DFT results

At the r²SCAN level, Ti2Al2O7 [P1, triclinic] shows a volume of 10.4 Å³ per atom.
At the r2SCAN+rVV10 level, MoAl2Te4 [Cmcm, orthorhombic] shows a volume of 35.5 Å³ per atom.
At the r²SCAN level, Ni4NaO8 [Cmcm, orthorhombic] shows a volume of 11.8 Å³ per atom.
According to HSE, NiMgBO4 [Pnma, orthorhombic] has a volume of 8.8 Å³ per atom.
According to r2SCAN+rVV10, Sc2Mg2Se5 [C2/m, monoclinic] has a volume of 22.3 Å³ per atom.
According to r2SCAN+rVV10, BeCu2SiTe4 [I-42m, tetragonal] has a volume of 24.8 Å³ per atom.
According to r²SCAN, SiO2 [I-42d] has a volume of 16.9 Å³ per atom. Experimentally, SiO2 (P3121) has a volume of 12.56 Å³/atom (diffraction).
According to r2SCAN+U, RuCoLaBaO6 [P21, monoclinic] has a volume of 12.7 Å³ per atom.
According to r²SCAN, TcTe2O6 [Pmmn, orthorhombic] has a volume of 13.8 Å³ per atom.
At the r2SCAN+U level, LiMnO2 (lithium manganese dioxide) [C2/c, monoclinic] shows a volume of 9.2 Å³ per atom. As measured, LiMnO2 (Pmmn) has a volume of 9.17 Å³/atom (diffraction).
According to r2SCAN+rVV10, YAu2InSe5 [P-1] has a volume of 27.5 Å³ per atom.
According to r2SCAN+rVV10, SbB2CO6 [P-1, triclinic] has a volume of 13.2 Å³ per atom.
At the r2SCAN+U level, Ac2W2O7 [I41/a] shows a volume of 14.5 Å³ per atom.
According to r²SCAN, Os2Al2SrBa3O12 [Pn-3m, cubic] has a volume of 12.2 Å³ per atom.
At the r2SCAN+rVV10 level, ZnAg2Sb [P-1, triclinic] shows a volume of 19.4 Å³ per atom.
According to r2SCAN+rVV10, Bi2TeSe6 [R-3m, rhombohedral] has a volume of 28.8 Å³ per atom.